Computed values

When HfW2 (space group P63/mmc) is calculated with r2SCAN+SOC, the volume is 18.2 Å³ per atom. In the lab, HfW2 (Fd-3m) shows a volume of 18.16 Å³/atom (diffraction).
When rock-salt InN (space group Fm-3m) is calculated with HSE06, the calculated smallest direct gap is 1.987 eV. Experimentally, InN (P63mc) has a band gap of 0.7 eV (approximate).
When C12H8Br2AgN4 (space group P-1) is calculated with HSE06+D3(BJ) (remark: doubtful: a missing or small moment may come from starting with too little spin, or none), the calculated band gap is 0.00 eV.
We ran PET-OMat-S (machine-learned potential) on AlMo2Mn (space group F-43m) (remark: not the ground state) and found that its lowest optical phonon at the zone centre (negative if imaginary) is 168.5 cm⁻¹.